[PBEsol] CaAl4O7 [C2/c]: V/N = 12 A^3/atom [experiment: volume 12.43 Å³/atom (diffraction)]
[r2SCAN] MgZr₂ScN [P4/mmm], (001) biaxial strain, ε∥ = +2.4%, ε⊥ = 0: computed band gap Eg = 0.0 eV
[r2SCAN] tialite (TiAl₂O₅): V/N = 10 A^3/atom
[Stillinger-Weber (force field)] HgZnSeTe [Cc]: lowest zone-centre optic mode frequency (negative when imaginary) = 62.78 1/cm
[PBEsol] PtRuO₄ [Cmmm], biaxial ε∥ = +2.4%, (001) plane: computed band gap Eg = 0.0 eV
[PBEsol] W₂CSi [Pmc2₁]: V/N = 12 A^3/atom
[PBEsol] Ru₃Ta₂Y [P4/mmm]: electron-phonon resistivity at 300 K = 44 uOhm cm
[SOGGA11] VZrSb [I4/mmm]: V/N = 20 A^3/atom
[rMS-RPBEl] Ag₄Mg₂CaSr₅ [I4/mmm]: density of states N(E) averaged over approximately EF ± 0.4 eV = 0.755 states/eV per atom
[HSE06] AlGaSb₂ [P2/m]: computed Eg (direct) = 0.529 eV
[PBEsol] CuBa₂O₂F₂ [I4/mmm], sheared by +1.8% between the [110] and [001] axes: lowest zone-centre optic mode frequency (negative when imaginary) = 82.57 1/cm
[PET-OMAD-S (machine-learned potential)] MgTiCu2Ga2 [P-3m1]: K0 = 87 GPa
[r2SCAN] Cu2CdCl4 [P-42m]: E_f = -0.9 eV atom⁻¹
[r2SCAN] InCuSSe [I2₁2₁2₁], -1.5% uniaxial strain parallel to [001]: maximum distance from In to its first-shell neighbors = 2.593 Å, avg. transverse strain εT = 0.597 %
[r2SCAN] Na2LaScTe4 [P2/m]: reciprocal of the direction-averaged inverse hole effective mass = 0.417 m0, maximum zone-centre vibrational frequency of the computational cell = 211.1 1/cm
[LDA] AlMnF₅ [Immm]: magnetization M = 0.7 μ_B/atom